Simulation summary

Task: estimate the r²SCAN+rVV10 result for tetragonal Cu3VS4 (No. 121).
Answer: shear modulus 23 GPa and Young's modulus 65 GPa

Q: What does r²SCAN give for the (017) surface of TaW2B4 (Immm)?
A: The work function is 4.42 eV.

Q: What does GGA-PBEsol give for CaTi3O (Cmcm)?
A: The volume is 18.1 Å³ per atom.

Task: estimate the HSE result for X1-La2SiO5.
Answer: computed least direct gap 6.36 eV

Task: estimate the r²SCAN+rVV10 result for orthorhombic Sc5As2Te (No. 62).
Answer: volume 20.8 Å³ per atom

Q: What does r²SCAN give for tetragonal Ta4N5 (No. 87) (species: O2)?
A: The energy given off on taking up O2 is 7.64 eV per molecule and the mass that the first step takes up as O2 is 5.0 %.

Task: estimate the HSE result for monoclinic YB5O9 (No. 14).
Answer: computed least direct gap 7.43 eV

Q: What does r²SCAN give for H_{i} in orthorhombic Sr2Au3As (No. 69) (remark: in a cell of 12 atoms)?
A: The binding energy of one added H atom is -0.26 eV and the volume that one added H atom takes up is 4.5 Å³.

Task: estimate the HSE result for TlTbTe4 (P4/nbm) (remark: 4f levels left out).
Answer: computed least direct gap 1.60 eV and computed band gap with spin-orbit coupling 0.46 eV

Q: What does r²SCAN give for cubic GeSi7 (No. 215)?
A: The net magnetic moment is 0.00 μB per atom.

Task: estimate the r²SCAN+U (on a learned potential's structures, which DFT didn't relax again where its forces were small, with any size correction from that potential's own relaxations) result for Sc2V3O8 (P-1) (remark: here with no correction for the supercell's size).
Answer: migration barrier for O by vacancies in all three directions 1.27 eV

Q: What does r²SCAN give for tetragonal Nb4MoSn2Si (No. 140)?
A: The shear modulus is 86 GPa and the Young's modulus is 223 GPa.

Task: estimate the r²SCAN+rVV10 result for Ti5Bi (Cmmm).
Answer: largest atomic moment 1.20 μB, magnetisation 0.00 T, size of the spin polarisation at Fermi level 0.00 % and lead of parallel spins over the best other order -45 meV per magnetic atom

Task: estimate the r²SCAN result for CsMo3Se3 (P63/m).
Answer: shear modulus 17 GPa and Young's modulus 43 GPa

Q: What does r²SCAN+rVV10 give for tetragonal Ag2HgSnSe4 (No. 82)?
A: The net magnetic moment is 0.00 μB per atom.

Task: estimate the r²SCAN result for triclinic HfTi7Nb8C16 (No. 2).
Answer: formation energy -0.84 eV per atom

Q: What does r²SCAN give for orthorhombic MnFe14Si (No. 65)?
A: The formation energy is -0.03 eV per atom.

Task: estimate the r²SCAN result for the hexagonal Nb5CuSn3(10-10) surface (No. 193) (remark: on (10−10), next to Nb).
Answer: barrier to splitting adsorbed H2O in r2SCAN 0.44 eV, energy of H2O's fragments side by side in r2SCAN -1.48 eV and transition-state energy for splitting H2O in r2SCAN -0.301 eV

Q: What does r²SCAN give for tetragonal Cs4OBr2 (No. 139)?
A: The shear modulus is 5 GPa and the Young's modulus is 13 GPa.

Task: estimate the G0W0 with spin-orbit coupling result for tetragonal CaLa2Te4 (No. 122).
Answer: computed band gap 1.97 eV

Task: estimate the HSE06 with spin-orbit coupling where it matters, at 300 K result for SrMg2Sb2 (P-3m1) (carriers: electrons).
Answer: density-of-states mass of the electrons in HSE06 1.06 mₑ

Q: What does r²SCAN give for rhombohedral Zn7Ru(O2)8 (No. 148)?
A: The bulk modulus is 174 GPa.

Q: What does HSE give for monoclinic Ag2Nb4O11 (No. 9)?
A: The computed least direct gap is 3.65 eV.
Experimentally, Ag2Nb4O11 (R3c) has a smallest direct gap of 3.3 eV (powder, UV-visible diffuse reflectance).

Q: What does r²SCAN give for tetragonal Mg2SnGeP4 (No. 82)?
A: The volume is 23.5 Å³ per atom.

Q: What does r²SCAN give for the (112) surface of Zr6Sb2N (C2/m)?
A: The work function is 3.89 eV.

Task: estimate the r²SCAN+rVV10 result for the rhombohedral BiGeTe3(0001) surface (No. 148).
Answer: surface energy 0.14 J/m²

Q: What does r²SCAN+D4 give for rhombohedral Sb2TeSe2 (No. 166) (orbitals: Sb Se Te)?
A: The exfoliation energy is 16.8 meV/Å², the share of Sb s at the top of a free layer's filled states is 17 %, the share of Sb p at the top of a free layer's filled states is 1 %, the share of Se s at the top of a free layer's filled states is 0.00 %, the share of Se p at the top of a free layer's filled states is 56 % and the share of Te s at the top of a free layer's filled states is 0.00 %.

Q: What does r²SCAN give for hexagonal MoAl2 (No. 180)?
A: The net magnetic moment is 0.00 μB per atom.

Task: estimate the r²SCAN result for orthorhombic CuGePS (No. 29).
Answer: density 4.42 g/cm³, energy above competing phases 7 meV/atom and cohesive energy 3.81 eV/atom

Task: estimate the r²SCAN+rVV10 result for the (101) surface of CuIn31Sn16Se16 (P2).
Answer: surface energy 0.52 J/m²

Q: What does r²SCAN give for monoclinic ZnBeGe2N4 (No. 7)?
A: The volume is 10.3 Å³ per atom.

Task: estimate the r²SCAN result for hexagonal Zr2PbN (No. 194).
Answer: formation energy -1.10 eV per atom